DFT results

formula	space group	system	method	remark	result	lab value
tetragonal Ba$_2$TiRuO$_6$	P4/mmm	-	GGA-PBEsol	without LO-TO splitting	highest optical phonon frequency at Γ 653 cm⁻¹	-
BiSbI$_6$	-	2D form, +2% uniaxial strain along the shortest lattice vector, other dimensions fixed	HSE06 hybrid DFT	-	calculated energy gap 2.88 eV	-
monoclinic KLiTa$_2$O$_6$	C2	(010) biaxial strain, ε = -1%	DFT-LDA	-	electron effective mass m* 2.46 m₀	-
BaCoF4	Cmc21	+1% biaxial strain in the (001) plane, other dimensions held	r2SCAN meta-GGA	-	maximum site-projected spin moment 2.769 μ_B; E$_{strain}$ 0.774 meV atom⁻¹; average in-plane stress (tensile positive) 1.482 GPa	unstrained BaCoF4 (Cmc21): ordered moment 3.4 μB (for Co, 4.7 K)
tetragonal Ba$_2$ZrTiO$_6$	P4/mmm	-	GGA-PBE	-	hole effective mass m$_h$* harmonically averaged over directions 1.210 m₀	-
hexagonal CrSi$_2$	-	-	HSE06 hybrid DFT	-	calculated energy gap 1.40 eV	band gap 0.35 eV (C40, thermal gap, resistivity and Hall effect)
trigonal GaAl$_2$P$_3$	P3m1	(11-20) biaxial strain, ε = -1.5%	GGA-PBEsol	-	hole effective mass m$_h$* harmonically averaged over directions 0.295 m₀; E$_{strain}$ 5.256 meV atom⁻¹; average in-plane stress (tensile positive) -2.721 GPa	-
cubic ZnCdGa$_4$O$_8$	F-43m	pressurized to 10 GPa	GGA-PBEsol	-	unit cell dimension a 8.362 angstrom; ρ$_{calc}$ 6.641 g cm⁻³; nearest-neighbor distance averaged over all atoms 1.970 angstrom; minimum distance from Zn to its nearest neighbors 1.974 angstrom; distance from zinc to the furthest atom in its first coordination sphere 1.974 angstrom; volume strain ε$_V$ -4.883 %	-
paraelectric LiNbO3	R-3c	-	HSE06@PBE	-	calculated energy gap 4.63 eV	LiNbO3 (ferroelectric, R3c): optical gap 3.78 eV (direct, optical absorption)
TiMoS3Se	P3m1	-	PBE+D3(BJ)	-	enthalpy of formation -1.05 eV per atom	-
La2GaAlSe6	C2/m	-	SCAN	-	hole effective mass m$_h$* harmonically averaged over directions 0.402 m₀	-
orthorhombic AgCu$_3$Ni$_2$Sn$_2$	Pmm2	-	LAK	doubtful: it includes the strain energy of another functional's geometry	enthalpy of formation 0.16 eV per atom	-
ferroelectric NaNO$_2$	-	uniaxially strained by +1.6% along [001]	MACE-MPA-0+D3(BJ) (machine-learned potential)	-	average volume per atom 13.5 A^3/atom	unstrained NaNO2 (Imm2): volume 13.00 Å³/atom (30 K, diffraction)
SnGeSe4	P-3m1	-	r2SCAN+D3(BJ)	-	enthalpy of formation -0.28 eV per atom	-
monoclinic In$_4$Te$_2$SeS	Pm	-	MACE-MPA-0 (machine-learned potential)	-	Hill shear modulus 9.28 GPa; modulus of elasticity (Hill average) 23.29 GPa; Poisson's ratio (Hill) 0.255; longitudinal acoustic velocity (polycrystalline average) 2.271 km/s; speed of sound (shear waves, polycrystal) 1.303 km/s; Θ$_D$ (elastic) 136.7 K	-
trigonal InGa$_2$As$_3$	P3m1	-	PBE0	-	calculated smallest direct gap 1.036 eV	-
cubic ZrC	Fm-3m	lattice fixed to that of TaC	GGA-PBEsol	-	direction-averaged ω$_p$ 3.597 eV; directionally averaged resistivity–mean free path product 25.76 10⁻¹⁶ Ω m²; Poisson's ratio (Hill) 0.265; longitudinal acoustic velocity (polycrystalline average) 9.595 km/s; speed of sound (shear waves, polycrystal) 5.423 km/s; Θ$_D$ (elastic) 808.2 K	unstrained ZrC (NaCl type, Fm-3m): Debye temperature 649 K (calorimetric); unstrained ZrC (cubic, Fm-3m): Poisson's ratio 0.196 (293 K, polycrystal average from single-crystal data)
hexagonal close-packed Mg	-	relaxed from hcp	DFT-LDA	doubtful	Fermi velocity averaged over the Fermi surface 9.386 10⁵ m/s	-
MoAg	Cmmm	-1% uniaxial strain along [001]	LAK	doubtful	Fermi velocity averaged over the Fermi surface 5.268 10⁵ m/s	-
orthorhombic TiSi$_3$O$_8$	Cmmm	lattice fixed to that of SnSi$_3$O$_8$	GGA-PBEsol	doubtful	electron effective mass m* 1.94 m₀	-
TeMoO6	P4mm	-	SevenNet-l3i5 (machine-learned potential)	without LO-TO splitting	highest optical phonon frequency at Γ 834 cm⁻¹	-
monoclinic Ti$_7$NiSi$_8$	Pm	-	PET-OMat-S (machine-learned potential)	-	Hill shear modulus 71.91 GPa; modulus of elasticity (Hill average) 184.6 GPa; Poisson's ratio (Hill) 0.284; longitudinal acoustic velocity (polycrystalline average) 7.364 km/s; speed of sound (shear waves, polycrystal) 4.047 km/s; Θ$_D$ (elastic) 549.3 K	-
triclinic CuMnO$_2$	P-1	pressurized to 10 GPa	LDA+U	-	net magnetic moment μ 0.00 Bohr magnetons per atom	-
tetragonal BaO2	I4/mmm	+2% uniaxial strain along [100], other dimensions held	PET-OMat-S (machine-learned potential)	-	E$_{strain}$ 2.560 meV atom⁻¹; longitudinal stress in uniaxial tension (+) or compression (−) 2.315 GPa	-
tetragonal LaZnSbS	P4/nmm	(100) biaxial strain, ε = -4.5%	r2SCAN meta-GGA	doubtful	electronic density of states near the Fermi level (within about 0.2 eV) 0.061 states/eV per atom	-
ZrSe$_2$	-	2D form, uniaxial strain ε$_{yy}$ = +3%, y in-plane and ⊥ shortest lattice vector	PET-MAD-S 1.6+D3(BJ) (machine-learned potential)	without LO-TO splitting	highest optical phonon frequency at Γ 250 cm⁻¹	-
monoclinic TaNbO$_5$	Pm	uniaxially strained by +2% along [001]	GGA-PBEsol	doubtful	electron effective mass m* 0.66 m₀	-
rhombohedral Lu$_2$GaAlO$_6$	R3	-	HSE03	-	calculated smallest direct gap 5.318 eV	-
trigonal Cu$_2$InAlO$_4$	P-3m1	-	GW (G0W0@PBE)	-	calculated smallest direct gap 2.603 eV	-
WC-type NbN	-	pressurized to 12 GPa	GGA-PBEsol	-	electronic density of states near the Fermi level (within about 0.2 eV) 0.119 states/eV per atom	-
orthorhombic KLaSn$_2$O$_6$	Amm2	(010) biaxial strain, ε = +1%	PET-OMat-S (machine-learned potential)	-	average volume per atom 14.1 A^3/atom	-
trigonal WTiSe$_2$Te$_2$	P3m1	-	rev-vdW-DF2	-	ρ$_{calc}$ 7.550 g cm⁻³; nearest-neighbor distance averaged over all atoms 2.624 angstrom; unit cell dimension a 3.492 angstrom; lattice constant c 13.43 angstrom; ⟨d$_{NN}$⟩ (Ti site, 6-fold coordination) 2.663 angstrom	-